Calculated properties

* C (Fd-3m), -0.5% uniaxial strain along [110]: r2SCAN+D3(BJ) static dielectric constant κ 5.8 [experiment: unstrained C (diamond, Fd-3m): static permittivity = 5.87 (300 K, type I, at 1 kHz)]
* anatase titanium dioxide, at 4 gigapascals: PBEsol static dielectric constant κ 44.5 [experiment: TiO2 (anatase, I41/amd) at ambient pressure: static permittivity = 31]
* ordered Hf₀.₅Zr₀.₅S₂ (I-4m2, tetragonal): PBE (remark: doubtful) static dielectric constant κ 64.4
* rock-salt AgCl (Fm-3m): PBE static dielectric constant κ 15.2 [experiment: static permittivity = 11.2 (293 K, at 10 kHz)]
* KNaLi₂Se₂ (P4mm, tetragonal), -1% biaxial strain parallel to (001): PBE static dielectric constant κ 11.4
* ilmenite-type cadmium titanate: r2SCAN static dielectric constant κ 20.6 [experiment: static permittivity = 20 (powder, along c, infrared reflectance)]
* ordered Ge₀.₅Si₀.₅C (P3m1, trigonal), lattice fixed to that of SnSiC₂: PBEsol static dielectric constant κ 12.2
* alpha-lithium antimonide, lattice fixed to that of Li₃Bi: PBEsol static dielectric constant κ 13.2
* cubic Ca₃PCl₃, under +3.6% shear between [110] and [001]: PBEsol static dielectric constant κ 10.4
* Mg2ZnCl6 (C2/m), +1% biaxial strain in the (001) plane: PBE+D3(BJ) static dielectric constant κ 6.6
* Al₃As₂Sb (P3m1, trigonal): PBEsol (remark: doubtful) static dielectric constant κ 12.5
* wurtzite silicon carbide, 12 GPa, wurtzite starting geometry: PBEsol static dielectric constant κ 10.4 [experiment: SiC (6H, P63mc) at ambient pressure: static permittivity = 10.2 (low frequency)]
* B1 sodium bromide, +1.2% biaxial strain parallel to (001): PBE+D3(BJ) static dielectric constant κ 6.4 [experiment: unstrained NaBr (Fm-3m): static permittivity = 6.44 (298 K, at 1.6 kHz)]
* Ba₂ZrSnO₆ (P4/mmm, tetragonal), +1.2% biaxial strain parallel to (110): PBEsol static dielectric constant κ 34.3
* Al₂AsBi (P-4m2, tetragonal): r2SCAN (remark: doubtful) static dielectric constant κ 13.2
* ZrNF (zirconium nitride fluoride) (F-43m, cubic), uniaxially strained by +0.5% along [001]: PBEsol static dielectric constant κ 35.6